DFT results

compound	symmetry	measured	functional	energy of formation [eV/atom]
Ti₃Mn₂Au	P3̄m1	-	r²SCAN	-0.20
magnesium indium telluride	I4̄	-	HSE06+D3	-0.55
Ba24MoTe15O72	P3m1	-	r²SCAN	-2.22
Ba₈Zn₇Pt(CO₃)₈F₁₆	Pm	-	r²SCAN	-2.49
Mo₃N₂	Fddd	-	r2SCAN+rVV10	-0.44
Ga2GeSe	I-42d	-	r²SCAN	-0.35
NbWB₂	Amm2	-	r2SCAN+rVV10	-0.65
Sr₃MgGe₂O₈	C2/c	-	r²SCAN	-2.70
PrZn	P6₃/mmc	-	r2SCAN+rVV10	-0.24
Cu₈TiGe₇O₈N₈	Cm	-	r2SCANh	-0.78
Lu₃Ni₂Ga₄	P6̄	-	r²SCAN	-0.68
La₂CuTe₄	P2₁	-	r2SCAN+rVV10	-1.37
ScAu₄	I4/m	formation enthalpy = -286.5 kJ/mol, or -0.5939 eV/atom (high-temperature direct synthesis calorimetry)	MS2	-0.58
fairfieldite (Ca₂Mn(PO₄)₂·2H₂O)	-	-	r2SCAN+U+rVV10	-2.39
AgIn₂SbTe₂	Cm	-	HSE	-0.33
K4(CO3)2·3H2O	C2/c	-	r²SCAN	-1.56
LiSbS₂	R3̄	-	r2SCAN+rVV10	-0.78
CaRh₃Si₂	Imma	-	r²SCAN	-0.99
SrLaBi	I4/mmm	-	r2SCAN+rVV10	-0.94
YZnAsO	P4/nmm	-	HSE06+D3	-2.03
Hg3Bi4Sb2	P-1	-	r2SCAN+rVV10	0.05
spinel MgRh2O4	Fd-3m	-	r2SCAN+rVV10	-1.53
Ag24FeSb7O32	P1	-	r²SCAN	-0.75
CsErZnTe3	Cmcm	-	HSE	-1.29